DFT results

formula & space group & system & functional & remark & result & experiment \\
\hline
body-centered cubic Ag & - & - & PBE+D3(BJ) & - & N(E) within ~0.2 eV of E$_F$ 0.278 states/eV per atom; ⟨v$_F$⟩ 13.81 10⁵ m/s & - \\
L12 FePt$_3$ & Pm-3m & - & SCAN & not the ground state & N(E) within ~0.2 eV of E$_F$ 0.808 states/eV per atom; ⟨v$_F$⟩ 4.039 10⁵ m/s; spin polarization near the Fermi level -14.45 %; largest local magnetic moment (spin contribution) 3.591 μ_B & ordered moment = 3.3 μB (for Fe, neutron diffraction) \\
orthorhombic NbTaP$_2$ & Imm2 & - & MS2 & - & N(E) within ~0.2 eV of E$_F$ 0.165 states/eV per atom; ⟨v$_F$⟩ 3.893 10⁵ m/s & - \\
orthorhombic CuNiCo & Imm2 & - & PBEsol & - & N(E) within ~0.2 eV of E$_F$ 1.195 states/eV per atom; ⟨v$_F$⟩ 2.316 10⁵ m/s; spin polarization near the Fermi level -73.29 %; largest local magnetic moment (spin contribution) 1.634 μ_B & - \\
TiWGe2Si2 & C2 & - & revPBE & - & N(E) within ~0.2 eV of E$_F$ 0.404 states/eV per atom & - \\
Be2YNbSi2 & P-3m1 & +2% biaxial strain in the (0001) plane, other dimensions held & LDA & - & N(E) within ~0.2 eV of E$_F$ 0.223 states/eV per atom & - \\
FeCoSi4 & R-3m & +2.4% uniaxial strain along [1-100] & PBE & - & N(E) within ~0.2 eV of E$_F$ 0.595 states/eV per atom & - \\
hexagonal Ni$_2$Ge & P6$_3$/mmc & at p = 3 GPa & TPSS & - & N(E) within ~0.2 eV of E$_F$ 0.596 states/eV per atom & - \\
rhombohedral HfTi$_3$CN$_3$ & R3m & +4.5% (0001) biaxial strain, out-of-plane dimension fixed & PBEsol & - & N(E) within ~0.2 eV of E$_F$ 0.393 states/eV per atom; E$_{strain}$ 75.09 meV atom⁻¹; ⟨σ$_∥$⟩ (tension positive) 24.15 GPa & - \\
tetragonal MoHfN$_2$ & P4/mmm & using the TiMoN$_2$ cell parameters & r2SCAN & - & N(E) within ~0.2 eV of E$_F$ 0.539 states/eV per atom; ⟨v$_F$⟩ 5.840 10⁵ m/s & - \\
D022 Ga$_3$Nb & - & - & PBE & - & N(E) within ~0.2 eV of E$_F$ 0.165 states/eV per atom; ⟨v$_F$⟩ 3.342 10⁵ m/s & - \\
MoHfS$_4$ & - & 2D sheet, under an in-plane biaxial strain of +2.25% & PBEsol & - & N(E) within ~0.2 eV of E$_F$ 0.556 states/eV per atom; E$_{strain}$ 12.96 meV atom⁻¹; average in-plane stress (tensile positive) 2.892 N/m & - \\